DFT results

* TiW2C2Si in Amm2, #38: DFT (PBEsol) mean atomic volume 12.1 Å^3/atom
* ZrS3 (zirconium trisulfide) in P2_1/m, #11: r2SCAN+D3(BJ) cell parameter a 5.134 Å, b-axis lattice constant 3.633 Å, lattice constant c 8.981 Å, mass density 3.746 g/cm^3, average nearest-neighbor distance ⟨d_NN⟩ 2.332 Å, conventional unit cell angle β 97.27 °; vs measured: a = 5.124, b = 3.624, c = 8.98 Å (diffraction, on the paper's own axes), density = 3.66 g/cm³ (monoclinic, 298 K)
* Nb (niobium) in Im-3m, #229, +0.75% uniaxial strain along [001]: PET-MAD-S 1.6 (machine-learned potential) mean atomic volume 18.3 Å^3/atom; vs measured: unstrained Nb (Im-3m): volume = 18.56 Å³/atom (diffraction)
* ordered Cd0.2Mg0.6Zn0.2S0.4Te0.6 in Cm, #8, -1.6% biaxial strain in the (001) plane: DFT (r2SCAN) cell parameter a 14.14 Å, b-axis lattice constant 4.244 Å, lattice constant c 10.62 Å, mass density 4.142 g/cm^3, average nearest-neighbor distance ⟨d_NN⟩ 2.520 Å, min. Te–1NN distance 2.639 Å
* CoZr6Se2 in P-62m, #189: mBEEF mean atomic volume 19.1 Å^3/atom
* WSSe in R3m, #160, +1% biaxial strain in the (0001) plane: GFN1-xTB (tight binding) (remark: doubtful: it relaxed to a cell whose proportions differ from the given one's by over 8%) lowest zone-center optical phonon frequency (negative if imaginary) 212.0 cm-1
* WV in Fd-3m, #227: LDA (VWN) density of states within about 0.2 eV of the Fermi energy 0.890 states/eV per atom, average electron speed at the Fermi level 5.210 10⁵ m/s
* GeSbTe3 in R3m, #160, -2.4% uniaxial strain along [1-100]: r2SCAN+rVV10 cell parameter a 4.031 Å, lattice constant c 31.37 Å, mass density 6.397 g/cm^3, average nearest-neighbor distance ⟨d_NN⟩ 2.904 Å, min. Te–1NN distance 2.769 Å, distance from Te to its farthest first-shell neighbor 3.121 Å